Calculated properties

FeO₂Se₂Ta in P2/m, uniaxial strain ε = +0.75% along [001] by PET-OMat-S (machine-learned potential) -> mean atomic volume 16.8 Å³/atom
CrTiNbN3 in P-3m1, P-3m1 order with 33% unlike pairs by TPSS (remark: doubtful: it includes the strain energy of another functional's geometry) -> energy relative to the ordered P3m1 structure -2.088 meV atom⁻¹
I₂KTl in P3̄m1 by SevenNet-l3i5 (machine-learned potential) -> G_H 3.87 GPa, modulus of elasticity (Hill average) 10.58 GPa, second-order elastic constant C11 15.43 GPa, second-order elastic constant C12 11.04 GPa, second-order elastic constant C13 11.89 GPa, second-order elastic constant C33 20.00 GPa
MgSc2SnO6 in Imm2 by r²SCAN -> electron band mass 0.44 m₀
Al₂AsGaSb₂ in Imm2 by MACE-MPA-0 (machine-learned potential) -> wavenumber of the lowest-lying optical phonon at the Brillouin zone centre (negative if imaginary) 68.72 1/cm
C₂In₂Mn₃Re₃ in P4mm by r²SCAN (remark: not the ground state; doubtful) -> mean atomic volume 13.9 Å³/atom
CGeSi₆ in Pm, (001) biaxial strain, ε = -3% by GGA-PBE -> mean atomic volume 17.3 Å³/atom
HfZrN2 in Pmmn by r²SCAN -> maximum distance from Hf to its first-shell neighbors 2.256 angstrom
AlN in Fm-3m by GGA-PBE -> bulk modulus 246 GPa; vs observed: bulk modulus 295 GPa (powder, diamond anvil cell equation of state)
FeNa₂O₄V in C2/m by GGA-PBE -> degree of spin polarisation around E_F -30.18 %, largest atomic spin magnetic moment 3.585 Bohr magnetons
Co₃Fe₄Pt in P4/mmm by MACE-MPA-0 (machine-learned potential) -> G_H 74.14 GPa, modulus of elasticity (Hill average) 198.4 GPa, second-order elastic constant C11 273.9 GPa, second-order elastic constant C12 136.2 GPa, second-order elastic constant C13 194.0 GPa, second-order elastic constant C33 245.1 GPa
ordered Na₂Se₀.₂₅S₀.₇₅ in Pm3̄m by PET-OMat-S (machine-learned potential) -> G_H 14.24 GPa, modulus of elasticity (Hill average) 35.29 GPa, second-order elastic constant C11 42.37 GPa, second-order elastic constant C12 12.60 GPa, second-order elastic constant C44 13.83 GPa, isotropic Poisson ratio (VRH) 0.239